Computed values

GaZnIr (space group Fdd2, #43), (111) facet by r2SCAN -> surface energy 1.55 J/m2
tripotassium orthovanadate (K₃VO₄) (space group Pnma, #62), temperature: 300 by Boltzmann equation in r2SCAN+rVV10 -> mean phonon Γ/ω at room temperature (r2SCAN BTE) 11.37 %
Li₂RbI₂Br (space group Imm2, #44) by HSE06 -> computed min. direct gap 5.19 eV
diarsenic trisulfide (As₂S₃) (space group C2/c, #15) by r2SCAN+rVV10 -> atomic volume 24.9 A^3/atom; vs measured: As2S3 (P21/c): volume 23.38 Å³/atom (diffraction)
VCu₂AgSe₄ (space group P4̄2m, #111), temperature: 300 by r2SCAN -> maximum directional lattice thermal conductivity at room temperature from the Boltzmann transport equation with r2SCAN 4.04 W/m·K, mean κ_lat at room temperature with no phonon–isotope scattering (r2SCAN phonon BTE) 3.59 W/m·K, four-phonon scattering rate of heat-carrying phonons normalized to their total rate at room temperature (Boltzmann equation, r2SCAN functional) 17.4 %, cutoff MFP giving half of the total lattice thermal conductivity at room temperature by the BTE with the r2SCAN meta-GGA 103.3 nm, κ_lat along the a axis at room temperature from the phonon Boltzmann equation in r2SCAN 4.04 W/m·K, κ_lat,b (300 K, BTE, r2SCAN) 4.04 W/m·K
YMnFeO5 (space group Pbam) by r2SCAN+U -> magnetic moment 0.25 μ_B/atom
GaIn₈Cu₃Se₁₄ (space group P1, #1) by HSE06 -> computed band-gap energy 1.63 eV
CdAgPd₂ (space group I4/mmm, #139), spin-orbit: if heavy by r2SCAN -> r2SCAN resistivity of a square wire of width 8 nm at room temperature, including any spin-orbit correction 16.1 μΩ-cm
Fe7Ni5 (space group Cmmm) by r2SCAN -> shear modulus G 63 GPa, modulus of elasticity 171 GPa
Cs₂NO₃Br (space group Pnma, #62), (021) facet by r2SCAN+rVV10 -> surface energy 0.27 J/m2
orthorhombic zinc monoarsenide, temperature: 300 by Boltzmann equation in PET-MAD, on a structure that the potential relaxed and DFT didn't -> off-diagonal fraction κ_OD/κ_L at room temperature (phonon Boltzmann transport, MLFF) 6.03 %, fractional four-phonon scattering rate Γ_4/Γ_tot of heat-carrying phonons at room temperature from the Boltzmann transport equation (BTE) using an ML interatomic potential 7.6 %, cutoff MFP giving half of the total lattice thermal conductivity at room temperature by the BTE with a machine-learned force field 62.9 nm, MLIP lattice thermal conductivity in the a direction at room temperature from the phonon BTE 2.82 W/m·K, κ_lat along the b axis at room temperature from the phonon Boltzmann equation with a machine-learned potential 3.68 W/m·K, κ_ph ∥ c (300 K, BTE, ML potential) 3.52 W/m·K; vs measured: thermal conductivity 2 W/(m K) (295 K, total conductivity measured at 2-400 K)
PdLaSi₃ (space group I4mm, #107) by r2SCAN -> ΔE_f -0.73 eV per atom
Mg₁₁Ba₆F₃₄ (space group P1̄, #2), temperature: 300 by r2SCAN -> phonon thermal conductivity along the c axis at room temperature from r2SCAN Boltzmann transport calculations 1.82 W/m·K
GaIn₄Sc₃CaSr₃O₁₆ (space group Pm, #6) by r2SCAN -> dimensionless Fröhlich parameter α (electrons) 1.67, Fröhlich polaron binding energy for electrons 113.3 meV, large-polaron mass m_pol (electrons) 0.531 mₑ, Fröhlich polaron coupling constant α_h of valence-band holes 7.16, mean longitudinal optical phonon energy ħω_LO 66 meV, optical dielectric constant entering the Fröhlich polaron model 4.16
CeTa3Se6 (space group P6322) by r2SCAN -> theoretical density 8.05 g/cm^3, decomposition energy (negative if stable) -29 meV/atom, cohesive energy of the solid 5.54 eV per atom
Na2ScIn3Te6 (space group R-3m) by r2SCAN+rVV10 -> theoretical density 5.67 g/cm^3, decomposition energy (negative if stable) 22 meV/atom, DOS at E_F 0.15 per eV per atom
Tl2CdSiS4 (space group I-42m) by G₀W₀@r2SCAN (with r2SCAN's spin-orbit coupling added) -> computed min. direct gap (G0W0, incl. SOC) 1.88 eV, computed minimum direct gap minus fundamental gap from G0W0 with spin-orbit coupling 0.03 eV
SrCuO2 (space group Cmcm), temperature: 300 by Boltzmann equation in PET-OMat, on a structure that the potential relaxed and DFT didn't -> mean LTC at room temperature (phonon Boltzmann equation, machine-learned force field) 4.82 W/m·K, lattice thermal conductivity (LTC) along the highest-LTC direction, MLFF-based BTE, 300 K 6.54 W/m·K, MLIP-BTE phonon thermal conductivity at room temperature, minimised over all directions 3.03 W/m·K, MLIP-based Boltzmann-transport lattice thermal conductivity anisotropy (highest/lowest direction) at room temperature 2.16, κ_L,avg (300 K, isotopically pure, BTE, MLIP) 4.84 W/m·K, mean relative phonon linewidth at room temperature (BTE, machine-learning potential) 3.55 %
KNbSe2 (space group P63/mmc) by r2SCAN+rVV10 -> computed band-gap energy 0.86 eV
ordered W₀.₅Mo₀.₅ (space group Cmmm, #65), (112) facet by r2SCAN -> surface energy 3.50 J/m2
SnSbSe3 (space group P-3m1) by r2SCAN -> atomic volume 27.9 A^3/atom
La2Mn3Cu9P7 (space group P-6) by r2SCAN -> ΔE_f -0.59 eV per atom
indium tellurate (In₂TeO₆) (space group P321, #150) by r2SCAN -> κ_lat along the a axis at room temperature from the phonon Boltzmann equation in r2SCAN 8.20 W/m·K, κ_lat,b (300 K, BTE, r2SCAN) 8.20 W/m·K, phonon thermal conductivity along the c axis at room temperature from r2SCAN Boltzmann transport calculations 8.56 W/m·K, cutoff MFP giving half of the total lattice thermal conductivity at room temperature by the BTE with the r2SCAN meta-GGA 96.4 nm, mean κ_lat at room temperature with no phonon–isotope scattering (r2SCAN phonon BTE) 8.38 W/m·K, four-phonon scattering rate of heat-carrying phonons normalized to their total rate at room temperature (Boltzmann equation, r2SCAN functional) 2.7 %
Rh₃Ti₃SiP₂ (space group P6̄2m, #189) by r2SCAN+rVV10 -> theoretical density 7.26 g/cm^3, decomposition energy (negative if stable) 4 meV/atom, cohesive energy of the solid 6.09 eV per atom, DOS at E_F 0.60 per eV per atom
AlZr₃C (space group Cmcm, #63) by isotropic Eliashberg theory in r2SCAN -> isotropic Migdal–Eliashberg critical temperature 0.5 K
SnAuPt₂Sc₃Sb₂ (space group P3m1, #156), gap: G0W0, wavelength: 365, period: 100, width: 30, height: 150 by r2SCAN with the gap of G₀W₀@r2SCAN, with independent particles -> refractive index n of the film at 365 nm 2.99, imaginary part of the film's refractive index at 365 nm 2.41
rock-salt indium mononitride by HSE06 -> computed min. direct gap 1.95 eV, theoretical density 8.58 g/cm^3, decomposition energy (negative if stable) 281 meV/atom; vs measured: InN (P63mc): band gap 0.7 eV (approximate); InN (wurtzite, P63mc): density 6810 kg/m³ (300 K)
Hf₃CaC₂N₂ (space group P6₃/mmc, #194) by Meep, on r2SCAN -> wire-grid polarization extinction ratio (PER) at 193 nm 35.1 dB, wire-grid pass-axis transmission (193 nm) 25 %
InZnHgAgSeS₃ (space group P1, #1) by ensemble Monte Carlo (on r2SCAN's valleys corrected by HSE06) -> average electron velocity over the first 50 nm at 100 kV/cm 3.28 10⁷ cm/s, electron v_d (100 kV/cm) 1.03 10⁷ cm/s
calcium ferrite-type TiScNaO₄ by TASK -> computed difference between the minimum direct gap and the fundamental gap with the TASK functional 0.00 eV
SnBi2Sb2 (space group P-3m1), (0001) surface by r2SCAN -> work function Φ 3.64 eV
MgCuKSiS₄ (space group Pc, #7), (110) facet by r2SCAN -> surface energy 0.32 J/m2